With r2SCAN+rVV10, we obtain for Hf2SbSe6 (P-31m, #162) a V/N of 26.1 Å³/atom.

With r2SCAN+rVV10, we obtain for beta-Zn(OH)Cl a V/N of 13.3 Å³/atom.

Calculations on TlUVO6 (P21/c) with DFT-r2SCAN yield a V/N of 16.3 Å³/atom.

Calculations on BaCuInS3 (Cmcm) with DFT-r2SCAN yield a V/N of 22.2 Å³/atom.

Calculations on Sr2Ag2O5 (P42/m, #84) with DFT-r2SCAN yield a V/N of 15.0 Å³/atom.

With DFT-r2SCAN, we obtain for CaYPt2 (P4/mmm, #123) a V/N of 21.1 Å³/atom.

With DFT-r2SCAN, we obtain for Sr3Mn2O8 (R-3m, #166) a V/N of 13.7 Å³/atom.

Calculations on WIrSi (Pnma, #62) with DFT-r2SCAN yield a V/N of 14.1 Å³/atom.

Calculations on Ho6MnBi2 (P-62m, #189) with DFT-r2SCAN yield a V/N of 28.2 Å³/atom.

With DFT-HSE06, we obtain for Ba3SiO (Pnma, #62) a V/N of 30.8 Å³/atom.

With r2SCAN+rVV10, we obtain for AsS3 (R32) a V/N of 31.1 Å³/atom.

With DFT-r2SCAN, we obtain for ZrTa2N4 (Cmcm) a V/N of 11.2 Å³/atom.

With DFT-r2SCAN, we obtain for Cd5In2Sn5O18 (P21/m) a V/N of 12.2 Å³/atom.

Calculations on Pt3Rh6Se16 (P3m1, #156) with r2SCAN+rVV10 yield a V/N of 19.3 Å³/atom.

With DFT-HSE06, we obtain for 3C-GeC a V/N of 11.9 Å³/atom.

Calculations on LiFeSiO4 (Pnma, #62) with DFT-HSE06 yield a V/N of 9.9 Å³/atom.

With DFT-r2SCAN, we obtain for CdSc4Hf(AsO4)6 (C2, #5) a V/N of 10.6 Å³/atom.

Calculations on Rb3LiHf11Te24 (P-1, #2) with r2SCAN+rVV10 yield a V/N of 34.0 Å³/atom.

Calculations on HfV9O25 (P-1) with r2SCAN+U yield a V/N of 12.7 Å³/atom.

Experiment gives NaLa2OsO6 (P21/c) a volume of 13.38 Å³/atom (294 K, diffraction). Calculations on double perovskite NaLa2OsO6 with DFT-r2SCAN yield a V/N of 13.5 Å³/atom.

Calculations on MgBe3Te4 (Pmn21, #31) with DFT-HSE06 yield a V/N of 24.9 Å³/atom.

Calculations on CsSiAsTe (P-1, #2) with DFT-r2SCAN yield a V/N of 37.3 Å³/atom.

Calculations on CaAg3Zn2V2O12 (Pn-3) with DFT-r2SCAN yield a V/N of 10.6 Å³/atom.

Experiment gives Rb2ZnCl4 (Pnma) a volume of 30.21 Å³/atom (diffraction). Calculations on Rb2ZnCl4 (Pnma, #62) with r2SCAN+rVV10 yield a V/N of 29.3 Å³/atom.